Task: estimate the PET-OMat-S (machine-learned potential) result for L12 Cu3Ag (Pm-3m) (remark: without LO-TO splitting).
Answer: highest Γ-point phonon frequency 215 cm-1

Q: What does PBE give for M'-yttrium tantalate (-2.4% biaxial strain in the (001) plane, other dimensions held)?
A: The me* is 1.79 m_e.

Q: What does SevenNet-0 (machine-learned potential) give for ordered MgGe0.5Si0.5O3 (Cc)?
A: The lowest zone-center optical phonon frequency (negative if imaginary) is 125.7 cm-1.

Task: estimate the r2SCAN result for TiNi4Al (F-43m) (-1.6% biaxial strain in the (001) plane).
Answer: cell volume per atom 12 A^3/atom

Task: estimate the PBE+D3(BJ) result for NbSSe (R3m) (on the lattice of ReSSe).
Answer: mean nearest-neighbour (NN) spacing 2.470 Å and average nearest-neighbor distance at the 6-coordinate Nb site 2.494 Å

Task: estimate the PBEsol result for NiCu4 (R-3m) (+1.2% uniaxial strain along [0001]) (remark: doubtful).
Answer: σ_uniaxial (tensile > 0) 3.118 GPa

Task: estimate the r2SCAN result for Ti2V2Si3Pd (Pm) (+1% uniaxial strain along [001]).
Answer: average DOS within approximately ±0.2 eV of the Fermi level 0.681 states/eV per atom, strain energy per atom 0.556 meV atom⁻¹ and σ_uniaxial (tensile > 0) 1.335 GPa

Task: estimate the MACE-MPA-0 (machine-learned potential) result for HfWSi4 (P2/c) (remark: without LO-TO splitting).
Answer: highest Γ-point phonon frequency 357 cm-1

Q: What does PET-OMAD-S (machine-learned potential) give for In3Al2NP4 (R3m)?
A: The bulk modulus B is 79 GPa.

Task: estimate the PBE0@PBE result for lithium tellurite (Cc).
Answer: calculated E_gap 4.5 eV

Q: What does Vashishta (force field) give for indium phosphide (-0.5% uniaxial strain along [110])?
A: The strain energy per atom is 0.165 meV atom⁻¹ and the σ_uniaxial (tensile > 0) is -0.420 GPa.

Q: What does PBE+U give for Pb2MnB2O6 (P21/c)?
A: The formation enthalpy is -2.2 eV per atom.

Task: estimate the Tersoff (force field) result for 8H-SiC (P63mc) (+1.6% biaxial strain in the (0001) plane, other dimensions held).
Answer: strain energy per atom 9.478 meV atom⁻¹ and mean in-plane stress σ∥ (positive = tensile) 9.347 GPa

Q: What does PBEsol give for B1 aluminum nitride (remark: doubtful)?
A: The energy relative to wurtzite is 103.6 meV atom⁻¹.

Q: What does r2SCAN give for ThVB4 (Cmmm)?
A: The formation enthalpy is -0.7 eV per atom.

Q: What does PBE give for ordered In0.8Al0.2As0.4Sb0.6 (R3m)?
A: The cell volume per atom is 32 A^3/atom.

Task: estimate the PBEsol result for Fe2PdNi (P4/mmm).
Answer: largest atomic spin magnetic moment 3.017 Bohr magnetons

Task: estimate the PET-MAD-S 1.6+D3(BJ) (machine-learned potential) result for InAlGa2O6 (R3) (+2% uniaxial strain along [1-100]).
Answer: strain energy per atom 3.345 meV atom⁻¹ and σ_uniaxial (tensile > 0) 5.342 GPa

Task: estimate the PBEsol result for ordered In0.25Ga0.25Al0.5As0.25Sb0.75 (Pm) (-2% uniaxial strain along [010]).
Answer: cell volume per atom 28 A^3/atom

Task: estimate the vdW-DF-C09 result for LuAgTa4O12 (P-1) (remark: doubtful: it includes the strain energy of another functional's geometry).
Answer: formation enthalpy -3.0 eV per atom

Q: What does LAK give for ordered Si0.5Ge0.5 (Cm) (remark: doubtful: it includes the strain energy of another functional's geometry)?
A: The formation enthalpy is 0.0 eV per atom.

Q: What does PBE+D3(BJ) give for ordered AlSe0.75S0.25 (P3m1)?
A: The me* is 0.69 m_e.

Q: What does PBEsol give for ordered Ga0.5Al0.5N (P3m1) (-2% biaxial strain in the (0001) plane)?
A: The lowest zone-center optical phonon frequency (negative if imaginary) is 176.1 cm-1, the average electronic part of the relative permittivity is 5.061, the directionally averaged long-wavelength refractive index is 2.250 and the extraordinary minus ordinary refractive index is 0.062.
When Ga0.5Al0.5N (alloy, P63mc) is measured, the electronic permittivity is 4.4 (film, in the basal plane, infrared ellipsometry).

Task: estimate the PBE result for ordered Sn0.5Si0.5O2 (P-3m1).
Answer: calculated E_gap 1.8 eV